DFT results

RbSbV₂O₆ in I4̄2m, P = 9 GPa; r2SCAN; net moment 0.20 μB per atom
K2CdGeSe4 in I-4; HSE06; calculated band gap 2.58 eV
MnCoZn2 in I4/mmm, at 3 GPa; r2SCAN; density of states within about 0.2 eV of the Fermi level 0.272 states/eV per atom; mean Fermi velocity 7.111 10⁵ m/s; spin polarisation near the Fermi level -9.72 %; elastic constant C11 156.0 GPa; elastic constant C12 191.2 GPa; elastic constant C13 104.9 GPa
Ti₂RuC in P6₃/mmc; PBEsol; lowest optical phonon at the zone centre (negative if imaginary) 52.28 cm⁻¹
Y₈Te₃ in C2/m, (100) in-plane biaxial strain of +2%, no out-of-plane cell relaxation; PBEsol; density of states within about 0.4 eV of the Fermi level 1.112 states/eV per atom; energy relative to the unstrained cell 9.160 meV/atom; mean in-plane stress, positive in tension 2.439 GPa
GdSc₂ZnN in P4/mmm, P = 7.5 GPa; PBEsol; lattice constant a 4.289 Å; lattice constant c 4.627 Å; density 6.371 g/cm³; mean distance to the nearest neighbour 2.356 Å; shortest distance from Sc to its first shell of neighbours 2.144 Å; longest distance from Sc to its first shell of neighbours 2.144 Å
Al₃S₂ in R3̄m, keeping the Al₃Se₂ lattice; HSE03; calculated band gap 0.00 eV
In₃Al₂P₂N₂As in Pm; SG4; energy of formation -0.14 eV per atom
C10H8N2S2 in P21/c, at 1.5 GPa; HSE06+D3; volume 9.9 Å³ per atom [expt.: C10H8N2S2 (P21/c) at ambient pressure: volume 10.94 Å³/atom (153 K, diffraction)]
Ca₂OsBiO₆ in R3̄, biaxial ε∥ = -2%, (0001) plane; HSE06; net moment 0.30 μB per atom
TaPt₃ in Pmmn, keeping the TaAu₃ lattice; PBEsol; elastic Debye temperature 226.2 K
CoPt₃Ni₂Si₃ in Imm2, +1.5% axial strain in the [001] direction; r2SCAN; volume 13.4 Å³ per atom
UCoP₂ in P4/nmm, +1% axial strain in the [001] direction; LDA (remark: doubtful); energy relative to the unstrained cell 0.884 meV/atom; uniaxial stress, positive in tension 0.512 GPa
BiNS2F6 in Cmmm; PBEsol (remark: doubtful: it includes the strain energy of another functional's geometry); energy of formation -1.23 eV per atom
NbTi₂SSe₅ in P3m1, biaxial ε∥ = +1%, (0001) plane; rev-vdW-DF2; density of states within about 0.2 eV of the Fermi level 0.455 states/eV per atom; energy relative to the unstrained cell 1.812 meV/atom; mean in-plane stress, positive in tension 1.383 GPa
Al7NP6 in I-4m2; PET-MAD-S 1.6+D3(BJ) (machine-learned potential); bulk modulus 92 GPa